DFT results

* Rh3CoAs4P4 (space group P1): r2SCAN unit-cell parameter a 5.885 angstrom, b 5.891 angstrom, c 5.940 angstrom, volumetric mass density 6.944 g/cm³, mean NN distance 2.298 angstrom
* InSe (space group C2/m), -1% biaxial strain in the (100) plane: HSE06+D3 conduction-band effective mass 0.24 mₑ [expt.: unstrained InSe (phase not stated): electron mass = 0.143 m_e]
* FePd5 (space group P4/mmm): PBEsol volume 14.1 Å³ per atom
* SnCaF6 (space group Fm-3m): HSE06 calculated energy gap 8.01 eV
* TiNbO4 (space group I-4m2), on the lattice of HfNbO4: EV93 (remark: doubtful: the cells may be in different spin or electronic states, so their differences needn't come from the stated change) N(E) within ~0.2 eV of EF 0.494 states/eV per atom
* AsOF (space group P41212): LDA calculated Eg^dir 2.433 eV
* Ca2ZnIn2 (space group C2/m): HSE06 ΔEf -0.41 eV/atom
* 1T-VS2 (space group P-3m1), under an applied pressure of 3 GPa: rev-vdW-DF2 volume 15.8 Å³ per atom
* AlB3NP3 (space group Pm): MACE-MPA-0 (machine-learned potential) lowest zone-center optical phonon frequency (negative if imaginary) 139.9 cm-1
* Ti3Y5N8 (space group R-3m), ordered, space group C2/m, 50% unlike pairs: r2SCAN volume 12.4 Å³ per atom
* MnNaO2 (space group P2/c): r2SCAN maximum site-projected spin moment 3.618 μ_B [expt.: MnNaO2 (C2/m): ordered moment = 2.92 μB (for Mn, neutron powder diffraction)]
* VZr2N3 (space group Immm), ε_[100] = +1%, uniaxial: LDA N(E) within ~0.2 eV of EF 0.583 states/eV per atom, maximum site-projected spin moment 0.001 μ_B, degree of spin polarisation around EF 29.94 %